Computed values

We ran PBE on SiC (P63mc) (-0.8% (0001) biaxial strain) and found that its energy relative to the unstrained structure is 2.522 meV per atom and its mean in-plane stress σ_∥ (positive = tensile) is -4.799 GPa.
When Al5PAs4 (R3m) is calculated with PET-OMat-S (machine-learned potential), the ΔE_f is -0.5 eV per atom.
We ran PET-OMAD-S (machine-learned potential) on GeSi2 (P3m1) (-0.8% (11-20) biaxial strain) and found that its lowest zone-centre optic mode frequency (negative when imaginary) is 67.45 1/cm.
When Hf3NbO8 (I-42m) is calculated with r2SCAN (remark: doubtful), the density of electronic states g(E) within roughly 0.4 eV on either side of the Fermi level is 0.331 states/eV per atom.
When V3Fe2Si3 (Cmcm) is calculated with PBE, the length of lattice vector a is 3.614 Å, the length of lattice vector b is 9.468 Å and the unit-cell parameter c is 11.83 Å.
When CuPt-ordered In2PAs (at p = 1 GPa) is calculated with LDA, the average volume per atom is 26 Å3/atom.
When In3Ga4AlP8 (Pm) is calculated with PBE, the computed E_g is 1.0 eV.
We ran PBEsol on Pd3Cd3Sb2 (Pm) (+3% biaxial strain in the (010) plane, other dimensions held) and found that its avg. NN distance r_NN is 2.776 Å, its shortest bond length from Sb to its first coordination sphere is 2.705 Å and its longest Sb–X distance (X = first-shell neighbor) is 3.352 Å.
When YAs3O8 (Cm) is calculated with HSE06@PBE, the computed E_g is 2.5 eV.
When a two-dimensional crystal of NbSe2 (uniaxial strain of -2.4% in the sheet plane, transverse to the shortest primitive vector) is calculated with revPBE, the density of electronic states g(E) within roughly 0.2 eV on either side of the Fermi level is 0.904 states/eV per atom, the energy relative to the unstrained structure is 4.846 meV per atom and the in-plane uniaxial stress (+ tensile, − compressive) is -1.793 N/m.
When quartz-type GeO2 is calculated with PBE, the arithmetic mean of the Voigt and Reuss shear moduli is 25.17 GPa, the Hill-averaged Young's modulus is 62.55 GPa, the c11 is 60.78 GPa, the c12 is 24.79 GPa and the c13 is 25.44 GPa. As measured, GeO2 (P3221) has a C11 of 64 GPa (single crystal, Brillouin scattering), a C12 of 25.1 GPa (single crystal, Brillouin scattering) and a C13 of 32 GPa (single crystal, Brillouin scattering). As measured, GeO2 (amorphous) has a shear modulus of 18.7 GPa (glass, listed for glass transition range) and a Young's modulus of 43.1 GPa.
We ran PBEsol on PdPtTe2 (P-3m1) (at 2 GPa) and found that its change in cell volume is -1.585 %.